InS (space group C2/m), sheet, 1 layer by HSE06@PBE -> electron affinity 3.47 eV
Lu2O3 (space group P-3m1), (0001) surface, 16.9 Å film by r²SCAN -> electron affinity 2.16 eV; vs observed: Lu2O3 (Ia-3): electron affinity 2 eV
BiSbS3 (space group P21/m, No. 11), atomically thin sheet, 1-layer by r2SCAN+D3(BJ)-ATM -> electron affinity 5.02 eV
Li2HCl (space group R-3m, No. 166), (10-10) face, 4.8 Å thick by r²SCAN -> electron affinity 1.76 eV
CdHgZn3S5 (space group R3m, No. 160), (11-20) face, 3.9 Å thick by PBEsol -> electron affinity 3.72 eV
zinc-blende SiGe, (110) face, hydrogen-terminated film, 11.9 Å thick by HSE06 -> electron affinity 3.23 eV
NaBiS2 (space group R-3m), (11-20) surface, 4.0 Å film by PBEsol -> electron affinity 2.59 eV
WMoTe2Se2, atomically thin sheet by PW91 -> electron affinity 3.54 eV
cubic InN, (110) face, 8.9 Å thick by revTPSS -> electron affinity 4.71 eV; vs observed: InN (P63mc): electron affinity 5.8 eV (approximate)
CdHgS2 (space group R3m), (11-20) surface, 6.3 Å film by HSE06 -> electron affinity 4.18 eV
BiSbSe3, sheet by PBE+D3(BJ) -> electron affinity 4.99 eV
AlBNAs (space group Cm, No. 8), (010) face, 5.3 Å thick by PBEsol -> electron affinity 3.91 eV
CdI2-type MgI2 (space group P-3m1), sheet, 2 layers by r2SCAN+D3(BJ) -> electron affinity 2.48 eV
wurtzite ZnO (space group P63mc), (10-10) surface, 5.7 Å film by HSE06@PBE -> electron affinity 4.43 eV; vs observed: electron affinity 4.6 eV ((10-10) face)
rock-salt RbH (space group Fm-3m), (110) surface, 16.8 Å film by HSE06@PBE -> electron affinity 0.77 eV
orthorhombic PdS2, (010) face, 8.4 Å thick by PBEsol -> electron affinity 4.88 eV
beta-GaTe, atomically thin sheet, N = 3 layers by r²SCAN -> electron affinity 4.00 eV
Hg5S4Se (space group I-4m2), (100) surface, 4.2 Å film by WC -> electron affinity 3.99 eV
MoSeTe (space group Pmn21), sheet, 4 layers by HSEsol (remark: doubtful: the step to a band edge, which was taken from another method's bands, may not hold here) -> electron affinity 4.95 eV
AlB2P3 (space group P3m1), (11-20) surface, 3.4 Å film by HSEsol -> electron affinity 3.88 eV
2H-MoTe2 (space group P63/mmc), sheet, 1 layer by rev-vdW-DF2 -> electron affinity 3.97 eV; vs observed: MoTe2 (P63/mmc): electron affinity 4.14 eV (film, 5.6 nm, UPS valence edge combined with the Tauc gap)
GeCrTe3, point defect Al_Cr in a sheet, substituted fraction x = 1/6 by rSCAN -> electron affinity 4.50 eV
MoSSe (space group Cm, No. 8), atomically thin sheet, N = 5 layers by HSE06@PBE (remark: doubtful) -> electron affinity 4.01 eV
ilmenite-type MgGeO3 (space group R-3, No. 148), (0001) face, 13.8 Å thick by HSEsol -> electron affinity 1.62 eV
KSbS2 (space group C2/c), (001) surface, 14.8 Å film by LDA -> electron affinity 3.71 eV
β-Y2Si2O7 (space group C2/m), (110) surface, 16.3 Å film by LDA -> electron affinity 2.57 eV
θ-Al2O3, (100) face, 11.6 Å thick by PBEsol+D3 -> electron affinity 2.92 eV; vs observed: Al2O3 (phase not stated): electron affinity 1 eV
Bi2O3 (space group P-421c, No. 114), (001) face, 11.1 Å thick by optB88-vdW -> electron affinity 5.04 eV
ZrO2 (space group Pnma, No. 62), (001) face, 4.8 Å thick by PBEsol -> electron affinity 2.56 eV; vs observed: ZrO2 (phase not stated): electron affinity 2.07 eV
zinc-blende SnGe, (110) face, hydrogen-terminated film, 6.6 Å thick by PBEsol -> electron affinity 3.82 eV
1T-HfS2, atomically thin sheet, N = 3 layers by r²SCAN -> electron affinity 5.20 eV
NaLiAl2O4 (space group C2/m, No. 12), (010) face, 4.3 Å thick by PBEsol -> electron affinity 2.54 eV